Calculated properties

orthorhombic LiSbSe2 (Cmme, no. 67) by DFT (r2SCAN) -> ρ_calc 5.122 g/cm^3, average distance from each atom to its closest neighbor 2.807 Å, unit-cell edge length a 8.032 Å, cell length b 11.51 Å, c lattice constant 8.040 Å
rhombohedral Li2HN (R3m, no. 160) by DFT (r2SCAN) (remark: doubtful) -> ΔH_f -0.5 eV atom⁻¹ [observed: Li2HN (cubic): formation enthalpy = -221 kJ/mol (298 K)]
tetragonal NiCuAl2 (P4/mmm, no. 123), under biaxial strain of +3.6% in the (001) plane by DFT (PBEsol) -> lowest ω_opt(Γ) (< 0 if imaginary) 147.2 1/cm
monoclinic NaAgO2 (C2/m, no. 12) by DFT (PBEsol) -> smallest first-neighbour distance of sodium 2.387 Å, longest Na bond length in the first coordination shell 2.409 Å
trigonal vanadium(IV) sulfide (P-3m1, no. 164) by DFT (LDA) -> lowest ω_opt(Γ) (< 0 if imaginary) 260.5 1/cm
trigonal In3Ga2AlN6 (P3m1, no. 156) by GFN1-xTB (tight binding) -> elastic constant C44 30.19 GPa
hexagonal carborundum (P-6m2, no. 187) by DFT (PBE) -> electronic density of states near the Fermi level (within about 0.2 eV) 0.285 states/eV per atom, ⟨v_F⟩ 10.78 10⁵ m/s, total energy with respect to the P63mc structure (form 1) 1305 meV per atom
rhombohedral In2NAs (R3m, no. 160), under biaxial strain of -3% in the (11-20) plane by DFT (PBE) -> mean atomic volume 22 A^3/atom
monoclinic NbW2Mo3 (C2/m, no. 12), under biaxial strain of -1.6% in the (010) plane by DFT (r2SCAN) -> longest W bond length in the first coordination shell 2.778 Å, lattice strain perpendicular to the (010) planes 1.377 %
omeiite (OsAs2) (Pnnm), +0.5% biaxial strain in the (010) plane by HSE06@PBE -> calculated electronic band gap 1.2 eV [observed: OsAs2 (Pnnm): optical gap = 0.9 eV (at 300 K, by optical reflection, on a polycrystal)]
orthorhombic Ca2OI2 (Cmmm, no. 65) by DFT (PBEsol) (remark: without LO-TO splitting) -> highest optical phonon frequency at Γ 363 1/cm
trigonal TiSnSe4 (P-3m1, no. 164), under biaxial strain of +1.5% in the (0001) plane by PBE+D3(BJ) -> lattice strain perpendicular to the (0001) planes -1.252 %
rock-salt ZnO (Fm-3m), +0.8% biaxial strain in the (001) plane by GLLB-SC -> hole effective mass (harmonic mean over directions) 0.850 m₀ [observed: unstrained ZnO (wurtzite, P63mc): hole mass = 0.59 m_e]
hexagonal AuAg3In2 (P-6m2, no. 187), under biaxial strain of +3.6% in the (0001) plane by PBEsol+D3(BJ) -> electronic density of states near the Fermi level (within about 0.2 eV) 0.230 states/eV per atom
InGe2SbS5, ultrathin sheet, isotropic in-plane strain of +1.2% by DFT (PBE) -> electron effective mass 0.23 m₀
cubic Ba4Sb3 (I-43d, no. 220) by MACE-MPA-0 (machine-learned potential) -> lowest ω_opt(Γ) (< 0 if imaginary) 17.42 1/cm
tin(IV) oxide, ultrathin sheet by rSCAN -> hole effective mass (harmonic mean over directions) 3.561 m₀
orthorhombic Si2GeO6 (C222, no. 21), +2% (100) biaxial strain, out-of-plane dimension fixed by DFT (PBEsol) (remark: doubtful) -> hole effective mass (harmonic mean over directions) 2.883 m₀
orthorhombic Sn2GeSiO8 (Pmmm, no. 47) by MACE-MPA-0 (machine-learned potential) -> mean atomic volume 11 A^3/atom
rhombohedral FePtNi2 (R-3m, no. 166) by EAM (force field) -> lowest ω_opt(Γ) (< 0 if imaginary) 65.25 1/cm
LaScAl2O6 (P4/mmm), on the lattice of LaLuAl2O6 by DFT (PBEsol) -> calculated E_g (direct) 2.425 eV
trigonal Ga2PAs (P3m1, no. 156), +3% (0001) biaxial strain, out-of-plane dimension fixed by DFT (PBEsol) -> calculated electronic band gap 0.5 eV [observed: unstrained GaP0.5As0.5 (alloy, F-43m): band gap = 2.05 eV]
orthorhombic BaSnO2 (Cmc21, no. 36) by DFT (LDA) -> mean atomic volume 18 A^3/atom
CuPt-ordered GaAlAs2 (R3m) by GW (G0W0@PBE) -> calculated electronic band gap 1.7 eV